We ran r2SCAN on monoclinic Fe8Co2Ga(3 1 0) surface (space group #12) and found that its surface formation energy is 2.52 J m-2. We ran HSEsol on hexagonal YAgO2 (space group #194) (remark: without LO-TO splitting) and found that its highest-frequency Γ mode without LO–TO splitting is 673 cm-1. We ran AMSET (on r2SCAN's bands) on Ba2Pd(AsO4)2 (space group C2/m) (wavelength: 193, thickness: 2000, diameter: 50, bias: 3, gap: HSE06, bands: semilocal) and found that its μn (photodiode) is 1.7 cm²/Vs and its photodiode hole mobility μh is 0.6 cm²/Vs. We ran r2SCAN on RbSbTeO6 (space group Imma) (temperature: 300) and found that its highest principal lattice thermal conductivity (LTC) at room temperature from an r2SCAN phonon BTE calculation is 3.43 W/m-K, its average LTC at room temperature excluding isotope scattering, from r2SCAN Boltzmann transport calculations is 3.12 W/m-K, its proportion of heat-carrying phonon scattering due to four-phonon interactions in an r2SCAN BTE calculation at room temperature is 27.0 %, its phonon mean free path at 50% cumulative lattice thermal conductivity at room temperature (BTE, r2SCAN) is 7.8 nm, its r2SCAN phonon thermal conductivity in the a direction at room temperature from Boltzmann transport theory is 2.89 W/m-K and its b-axis lattice thermal conductivity at room temperature from the Boltzmann transport equation with r2SCAN is 3.43 W/m-K. When rhombohedral InSiTe (space group #166) is calculated with ensemble Monte Carlo (on r2SCAN's valleys corrected by HSE06), the electron vd (20 kV/cm) is 0.677 10⁷ cm/s. We ran r2SCAN on D019 Fe3Ga (space group P63/mmc) and found that its maximum on-site magnetic moment is 2.61 μB, its μ_0M_s is 1.76 T, its absolute DOS spin polarization at EF is 22 % and its energy change from FM to the most stable non-FM ordering is 61 meV per magnetic atom. When Fe3Ga (Fm-3m) is measured, the ordered moment is 1.7 μB (for Fe). We ran r2SCAN on NaCl-type terbium monosulfide and found that its rigidity modulus is 48 GPa and its modulus of elasticity is 125 GPa. When monoclinic Co2V2O7 (cobalt pyrovanadate) (space group #14) is calculated with r2SCAN+U, the mean atomic volume is 11.7 Å³ per atom. Measurements on it find a volume of 11.71 Å³/atom (diffraction).